At the DFT-PBEsol level, Zr₂Ga₃ in #63 shows a K0 of 120 GPa.

According to DFT-r2SCAN, LaTaN₂O in #69 ((001)-plane biaxial strain: +1.5%, cell clamped out of plane) has an electron effective mass of 0.38 mₑ.

Measurements on unstrained CoGe (P213) find a band gap of 0 eV (metallic, no gap). According to sX-LDA, B20 CoGe ((001) plane strained biaxially by -1.2%) has a calculated Eg of 0.00 eV.

At the PET-OMat-S (machine-learned potential) level, Pd₆CuAu in #10 shows a Hill shear modulus of 42.28 GPa, a polycrystalline Young's modulus (Hill) of 116.2 GPa, a Poisson's ratio (Hill) of 0.374, a polycrystalline longitudinal sound velocity of 4.151 km s⁻¹, a shear sound speed (polycrystalline) of 1.860 km s⁻¹ and a Debye temperature derived from elastic moduli of 251.8 K.

At the DFT (LDA) level, TiVNb2S8 in P-3m1 shows a density of states within about 0.4 eV of the Fermi energy of 0.559 states/eV per atom, a spin polarisation in the vicinity of the Fermi level of 7.49 % and a maximum atom-resolved spin moment of 0.688 μB.

When unstrained Mn2N (orthorhombic, Pbcn) is measured, the ordered moment is 1.6 μB (for Mn, 120 K). According to DFT-r2SCAN, Mn₂N in #58 ((001) plane strained biaxially by +1%) has a density of states within about 0.2 eV of the Fermi energy of 0.414 states/eV per atom, a spin polarisation in the vicinity of the Fermi level of 17.10 %, a maximum atom-resolved spin moment of 2.688 μB, a strain energy per atom of 2.686 meV atom⁻¹ and a mean biaxial stress (tension positive) of 4.383 GPa.

At the HSE06+D3 level, W₂MoSe₃STe₂ in #1 (ordering with P1 symmetry, 38% of pairs unlike) shows an atomic volume of 21.5 Å3/atom.

According to DFT-PBEsol, Na₂LiNiH₆ in #225 has an atomic volume of 8.7 Å3/atom.

At the MACE-MPA-0 (machine-learned potential) level, Ge₄SnS₄Te in #160 (remark: doubtful: it relaxed to a cell whose proportions differ from the given one's by over 8%) shows a K0 of 37 GPa.

Experimentally, Mn3Sn (hexagonal, AB-stacked breathing kagome, P63/mmc) has an ordered moment of 3 μB (for Mn, neutron diffraction). According to WC, Mn3Sn in Fm-3m (remark: not the ground state; doubtful) has a density of states within about 0.2 eV of the Fermi energy of 0.786 states/eV per atom, a Fermi velocity averaged over the Fermi surface of 1.659 10⁵ m/s, a spin polarisation in the vicinity of the Fermi level of 95.46 % and a maximum atom-resolved spin moment of 3.045 μB.

According to DFT-PBEsol, Ag₂ZnBr₂I₂ in #1 has a Hill shear modulus of 6.70 GPa, a polycrystalline Young's modulus (Hill) of 17.72 GPa, a Poisson's ratio (Hill) of 0.323, a polycrystalline longitudinal sound velocity of 2.204 km s⁻¹ and a shear sound speed (polycrystalline) of 1.126 km s⁻¹.

Measurements on Mo3Pt (Pm-3n) at ambient pressure find a volume of 15.50 Å³/atom (diffraction). According to LAK, A15 Mo₃Pt (at a pressure of 20 GPa) has an atomic volume of 15.0 Å3/atom.

According to vdW-DF-cx, YFeIn in #12 (remark: doubtful: it includes the strain energy of another functional's geometry) has a formation energy of -0.17 eV/atom.

At the SevenNet-0 (machine-learned potential) level, YTaBi₂O₈ in #71 shows a Debye temperature derived from elastic moduli of 346.6 K.

According to DFT-HSE06, BaCu₂TiS₄ in #23 (at a pressure of 3 GPa) has an atomic volume of 21.4 Å3/atom.

Experiment gives unstrained Ta2O5 (Amm2) a band gap of 4.0 eV (powder, diffuse reflectance). According to evGW@r²SCAN, B-Ta₂O₅ (uniaxial [100] strain of -1.5%) has a calculated Eg (direct) of 5.606 eV.

At the HSEsol+SOC level, B8 AlAs shows a density of states within about 0.2 eV of the Fermi energy of 0.138 states/eV per atom.

According to MACE-MPA-0 (machine-learned potential), CrFe₂Co in #119 has a formation energy of 0.07 eV/atom.

At the PET-OMat-S (machine-learned potential) level, Mn₃Fe₂Co₂ in #69 (uniaxial strain ∥ [001]: +2.4%, transverse dimensions constant) shows a strain energy per atom of 6.123 meV atom⁻¹ and a uniaxial stress σ (positive in tension) of 7.065 GPa.

At the DFT-PBEsol level, Ba₂La₂O₅ in #14 ((001) plane strained biaxially by +1.5%) shows an atomic volume of 17.9 Å3/atom.

At the DFT-r2SCAN level, In2PbS5 in P1 (on the lattice of In2SnS5) shows a harmonic mean of the directional hole effective masses of 0.699 mₑ.

At the HSE06+D3(BJ) level, C12H10CuN12 in P-1 (+0.75% biaxial strain in the (001) plane) shows a magnetic moment of 0.03 μ_B/atom.

According to DFT-HSE06, Ge3Si2C in Cm has a density of states within about 0.2 eV of the Fermi energy of 0.026 states/eV per atom.

At the PBEsol+DMFT level, VW₂Se₄Te₂ in #156 shows a maximum long-time d-shell magnetic moment in the paramagnetic phase of 0.800 μB, a largest instantaneous d-shell magnetic moment of 2.029 μB and a quasiparticle mass enhancement of 1.614.